Simulation summary

[BLYP] Zn2N (Pnnm): theoretical band gap = 0.00 eV
[MS-B86bl] MgZn2O3 (magnesium zinc oxide) (I4/mmm), (001) in-plane biaxial strain of -0.8%: theoretical smallest direct gap = 2.746 eV [expt.: MgZn2O3 (alloy, P63mc): band gap = 3.99 eV (film, optical transmission)]
[WC] β-ZrSi (Cmcm) (remark: doubtful): mean Fermi velocity = 4.723 10⁵ m/s
[HSEsol] LuGeS (P4/nmm): theoretical band gap = 0.00 eV
[rVV10] CSe2 (Cmce), at 1.5 GPa (remark: doubtful: two programs disagree under rVV10): lowest optical phonon at the zone centre (negative if imaginary) = 43.71 cm⁻¹
[DFT (LDA)] Mo2Ir (P-6m2): density of states within about 0.2 eV of the Fermi level = 0.850 states/eV per atom
[rVV10] Zr3S5Te (P31m): hole mass (harmonic mean over directions) = 0.576 m_e, shear modulus (Hill average) = 20.76 GPa, Young's modulus (Hill average) = 51.37 GPa, elastic constant C11 = 112.5 GPa, elastic constant C12 = 23.47 GPa, elastic constant C13 = 9.33 GPa
[PBEsol+DMFT] rock-salt TiN (Fm-3m): largest lasting moment of a d shell in the paramagnet = 0.094 μB, largest instantaneous moment of a d shell = 1.427 μB, mass enhancement of the quasiparticles = 1.184